HgCdSTe (P3m1), +0.75% uniaxial strain along [11-20]
functional: Stillinger-Weber (force field)
remark: without LO-TO splitting
highest Γ-point phonon frequency: 347 cm⁻¹

Li6CdCl8 (Fm-3m), on the lattice of Li6MgCl8
functional: LDA
mean NN distance: 2.496 angstrom
average Cd-site bond length (6 nearest neighbors): 2.557 angstrom

ZnMnO3 (I4/mcm)
functional: SCAN
magnetic moment: 0.00 Bohr magnetons per atom

BaGaGeH (#156), (11-20) biaxial strain, ε = +4.5%
functional: PBE
remark: doubtful
mean NN distance: 2.195 angstrom
smallest first-neighbour distance of gallium: 1.778 angstrom
longest Ga–X distance (X = first-shell neighbor): 1.778 angstrom

ordered Zn<sub>0.5</sub>Hg<sub>0.5</sub>S<sub>0.5</sub>Te<sub>0.5</sub> (#160), keeping the CdHgSTe lattice
functional: HSE06
theoretical smallest direct gap: 0.256 eV

CdZn<sub>2</sub>Te<sub>3</sub> (#156), external pressure of 2 GPa
functional: PBE
a: 4.386 angstrom
unit-cell parameter c: 10.83 angstrom
mass density: 5.763 g/cm³
mean NN distance: 2.660 angstrom
average Cd-site bond length (4 nearest neighbors): 2.773 angstrom

alpha-NaOH (Cmcm)
functional: PBE
a: 3.436 angstrom
unit-cell parameter c: 3.421 angstrom
mass density: 1.971 g/cm³
mean NN distance: 1.426 angstrom
smallest first-neighbour distance of sodium: 2.331 angstrom
longest Na–X distance (X = first-shell neighbor): 2.446 angstrom
experiment: a = 3.404 Å (alpha, orthorhombic, 300 K, Cmcm setting, synchrotron powder X-ray diffraction, on the paper's own axes), density 2.03 g/cm³

CoNi<sub>2</sub>Mn (#10)
functional: optB88-vdW
D(E) averaged from about 0.2 eV below to about 0.2 eV above E<sub>F</sub>: 1.362 states/eV per atom
Fermi velocity averaged over the Fermi surface: 2.406 10⁵ m/s
spin polarisation of the electronic states near the Fermi level: 3.31 %
highest spin magnetic moment among all atomic sites: 2.386 μ_B

magnesium silicon nitride (MgSiN<sub>2</sub>) (#187)
functional: r2SCAN
mean atomic volume: 13.0 A^3/atom

NbCo<sub>2</sub> (#227), (111) biaxial strain, ε = +1%
functional: revPBE
D(E) averaged from about 0.2 eV below to about 0.2 eV above E<sub>F</sub>: 1.592 states/eV per atom

cesium tetrafluoroaluminate (CsAlF<sub>4</sub>) (#119)
functional: PBEsol
remark: doubtful
theoretical smallest direct gap: 6.699 eV

Sc2GeSiO7 (Cm), +0.8% biaxial strain in the (001) plane
functional: HSE06
theoretical smallest direct gap: 6.643 eV